| Formula | Space group | Method | Volume per atom [Å³ per atom] | lab value |
|---|---|---|---|---|
| orthorhombic ordered Ba0.375Sr0.375Ca0.25 | Pmmm | r²SCAN | 55.7 | - |
| triclinic Pd7PtAg4 | P-1 | r²SCAN | 15.7 | - |
| Cs2VTe2Se | C2/m | r²SCAN+rVV10 | 41.5 | - |
| tetragonal SrLaMg2Co | P4/mmm | r²SCAN | 28.3 | - |
| triclinic C21H15ClO2S | P-1 | r²SCAN+rVV10 | 10.0 | - |
| cristobalite silica | P41212 | r²SCAN | 14.3 | volume 14.27 Å³/atom (diffraction) |
| cubic Lu4Ru7Ge6 | Im-3m | r²SCAN | 16.4 | volume 16.45 Å³/atom (diffraction) |
| triclinic C6H9N5O4 | P-1 | r²SCAN+rVV10 | 8.9 | volume 9.39 Å³/atom (298 K, diffraction) |
| monoclinic K3Ac2NpSe6 | C2/m | r²SCAN+rVV10 | 32.8 | - |
| tetragonal BaAuIn2Sn | I4mm | r²SCAN | 28.1 | - |
| CrPdPt2 | P4/mmm | r²SCAN | 14.8 | - |
| CsCl-type potassium chloride | - | r²SCAN+rVV10 | 26.0 | KCl (Fm-3m): volume 31.15 Å³/atom (diffraction) |